Simulation summary

With r2SCAN meta-GGA, we obtain for Li6Cl2IBr3 in P1 a volume of 25 Å³ per atom. Calculations on Zn5STe4 in #82 with PBEsol+D3(BJ) yield a volume of 25 Å³ per atom. With DFT (PBEsol), we obtain for Ba2La4SO7 in #160 (biaxially strained by +1.5% in the (0001) plane) a volume of 21 Å³ per atom. Calculations on Sc4CNO2 in I4/mmm with MACE-MPA-0 (machine-learned potential) yield a volume of 12 Å³ per atom. Calculations on NaInTe2 in #122 with PET-OMat-S (machine-learned potential) yield a volume of 40 Å³ per atom. In experiments on NaInTe2 (I4/mcm), the volume is 31.53 Å³/atom (diffraction). With DFT (PBEsol), we obtain for Ti3GaC in #221 a volume of 14 Å³ per atom. Calculations on Hf3ZrCN3 in Immm with r2SCAN+SOC yield a volume of 12 Å³ per atom. Calculations on La4Ir4NiPd in C2/m with HSE03 yield a volume of 21 Å³ per atom. With DFT (PBEsol), we obtain for In2GaAl2Sb5 in Imm2 a volume of 31 Å³ per atom. With rMS-RPBEl, we obtain for Na2SnF6 in P-31m a volume of 15 Å³ per atom. Calculations on TiNbCoAl5 in #123 with r2SCAN meta-GGA yield a volume of 15 Å³ per atom. With HSE12, we obtain for Cd3Hg2Se5 in #119 (ε_[100] = +2%, uniaxial) a volume of 29 Å³ per atom. With r2SCAN meta-GGA, we obtain for TiTaGe in #139 a volume of 17 Å³ per atom. Calculations on Sr2WO5 in C2/c with PET-OMAD-S (machine-learned potential) yield a volume of 14 Å³ per atom. With r2SCAN meta-GGA, we obtain for In4Se3S2 in #12 a volume of 25 Å³ per atom. With PET-OMat-S+D3(BJ) (machine-learned potential), we obtain for Te2Se in P63mc (+3% uniaxial strain along [1-100]) a volume of 29 Å³ per atom. Calculations on SiSn in P63mc (-1.5% biaxial strain in the (0001) plane) with DFT-LDA yield a volume of 25 Å³ per atom. With rVV10, we obtain for LaRhNiGa2 in #119 a volume of 19 Å³ per atom. Calculations on SrPd2Sn2 in #139 with rev-vdW-DF2 yield a volume of 25 Å³ per atom. With DFT-LDA, we obtain for La2Rh in #225 a volume of 27 Å³ per atom. With r2SCAN+rVV10, we obtain for LaNiGe2Sn in #107 a volume of 20 Å³ per atom. Calculations on CaO in #194 with r2SCAN meta-GGA yield a volume of 17 Å³ per atom. Experimentally, CaO (Fm-3m) has a volume of 13.92 Å³/atom (298 K, diffraction). With PET-OMAD-S (machine-learned potential), we obtain for In2Ga4P3Sb3 in P3m1 a volume of 26 Å³ per atom. With DFT (PBEsol), we obtain for La2GeMoO8 in I-4 a volume of 13 Å³ per atom.